Simulation summary

| formula | space group | case | functional | calculated energy gap [eV] | expt. |
|---|---|---|---|---|---|
| Cs2Na2ZrS3Se | P1, triclinic | - | DD-r2SCANH | 5.2 | - |
| molybdenum ditelluride | P-6m2, hexagonal | - | LDA (VWN) | 0.8 | MoTe2 (2H hexagonal, P63/mmc): band gap = 0.83 eV |
| Zr2GaSb3 | P-4m2, tetragonal | +2.4% [100]/[001] shear strain | hybrid DFT (HSE06) | 0.0 | - |
| CF5NS2 | P-1, triclinic | P = 4 GPa | HSE06+D3(BJ) | 4.4 | - |
| Y2PtAu | Amm2 | - | r2SCAN+SOC | 0.0 | - |
| Cs2AgAuTe2 | P-6m2, hexagonal | +1% [0001] uniaxial strain, lateral dimensions fixed | hybrid DFT (HSE06) | 0.3 | - |
| ScAlF6 | Fm-3m, cubic | - | QSGW | 13.8 | - |
| RuAuSn4 | P4/mmm, tetragonal | - | DFT (PBEsol) | 0.0 | - |